compound & space group & system & theory & remark & result & observed \\
\hline
ZrNi$_6$Zn & P$\bar{6}$m2 & on the lattice of TiNi6Zn & HISS & - & density of states within about 0.2 eV of the Fermi level 0.268 states/eV per atom & - \\
Sr$_2$TeBr$_2$ & R$\bar{3}$m & - & MACE-MPA-0+D3(BJ) (machine-learned potential) & - & volume 36.4 Å³ per atom & - \\
BaMo$_2$O$_4$ & I4$_1$/amd & - & PBEsol & - & volume 13.6 Å³ per atom & - \\
Rb3AsS4 & I-43m & - & MN12-SX & - & calculated band gap 3.13 eV & - \\
Cr$_5$B$_3$ & I4/mcm & at 6 GPa & r2SCAN & - & volume 8.9 Å³ per atom & Cr5B3 (I4/mcm) at ambient pressure: volume = 9.91 Å³/atom (diffraction) \\
SnTaVS$_6$ & P$\bar{3}$1m & - & TM & not the ground state; doubtful: it includes the strain energy of another functional's geometry & formation energy -0.77 eV per atom & - \\
Ti$_4$ZnRh & P4/nmm & +0.75% uniaxial strain along [110] & PBEsol & - & density of states within about 0.4 eV of the Fermi level 0.740 states/eV per atom; energy relative to the unstrained cell 0.288 meV/atom; uniaxial stress, positive in tension 1.150 GPa & - \\
C20H18N4 & P-1 & - & DD-RSH-CAM & - & calculated band gap 4.01 eV & - \\
Ca$_2$NiI & P2$_1$/m & - & PET-OMat-S (machine-learned potential) & - & formation energy -0.72 eV per atom & - \\
HCl & Fm$\bar{3}$m & at 1.5 GPa & r2SCAN+rVV10 & - & reflectance at 589 nm 35.99 %; refractive index at 589 nm 3.665; extinction coefficient at 589 nm 1.069; refractive index at 193 nm 0.131; extinction coefficient at 193 nm 1.615 & - \\
Pb$_3$Zn$_2$S$_4$Se & R3m & - & PBEsol & - & calculated band gap 0.00 eV & - \\
Y₄N₂STeSe & P1̄ & P1̄ ordering, 80% unlike pairs & LDA & doubtful: it includes the strain energy of another functional's geometry & formation energy -1.96 eV per atom & - \\